Calculated properties

[DFT (r2SCAN)] BaSiP₂O₈ [C2/m, monoclinic]: volume = 12.5 Å³/atom
[BEEF-vdW] Sr₂AlFeO₆ [Fm3̄m, cubic] (remark: not the ground state): volume = 11.2 Å³/atom
[r2SCAN+rVV10] TaMn4Pt [F-43m]: volume = 12.3 Å³/atom
[PET-MAD-S 1.6+D3(BJ) (machine-learned potential)] beta-PbO₂ [P4₂/mnm, tetragonal]: volume = 14.0 Å³/atom; vs observed: volume 13.87 Å³/atom (diffraction)
[DFT (r2SCAN)] Cs₂SrMnBr₆ [Fm3̄m, cubic]: volume = 36.4 Å³/atom
[PET-OMat-S (machine-learned potential)] Y₄ZnGa₃ [P4/mmm, tetragonal]: volume = 22.8 Å³/atom
[DFT (PBEsol)] Li4BaBi2 [R-3m]: volume = 25.2 Å³/atom
[DFT (PBEsol)] La₂AgIn₃ [P3m1, trigonal], under 6 GPa pressure: volume = 24.4 Å³/atom
[PET-OMAD-S (machine-learned potential)] HfSn₃O₈ [C2/m, monoclinic]: volume = 12.2 Å³/atom
[DFT (PBEsol)] zinc-blende MgSe, +1.6% (001) biaxial strain: volume = 26.4 Å³/atom
[DFT (r2SCAN)] In₅ScN₆ [P31m, trigonal]: volume = 15.4 Å³/atom
[rVV10] TiPtS2Se2 [P3m1], -1% uniaxial strain along [1-100]: volume = 21.2 Å³/atom
[mBEEF] Ta₂RhAl₃ [P6₃/mmc, hexagonal]: volume = 14.9 Å³/atom
[r2SCAN+rVV10] MoMnIrGe [Imm2, orthorhombic] (remark: doubtful): volume = 13.9 Å³/atom
[SevenNet-l3i5 (machine-learned potential)] Ru₃As₂P₁₀ [P1, triclinic]: volume = 16.4 Å³/atom
[BEEF-vdW] HfPtPdCu [I4̄m2, tetragonal]: volume = 15.9 Å³/atom